Computed values

At the DFT-PBE level, an atomically thin sheet of W$_{2}$Se$_{3}$S (+3% uniaxial strain along a shortest lattice vector) shows a CBM effective mass of 0.32 m0. According to PBE+U, trirutile CoTa$_{2}$O$_{6}$ has a lattice parameter a of 4.799 Å and a unit-cell parameter c of 9.199 Å. In the lab, it shows a = 4.738, c = 9.176 Å (295 K, neutron powder diffraction). According to GW (G0W0 from PBE), Al$_{4}$PAs$_{3}$ (Cm, no. 8) has a calculated bandgap of 2.4 eV. At the rVV10 level, Na$_{2}$ScBiSb (P4/nmm, no. 129) (at 1.5 GPa) shows a density of states within about 0.2 eV of the Fermi energy of 0.822 states/eV per atom.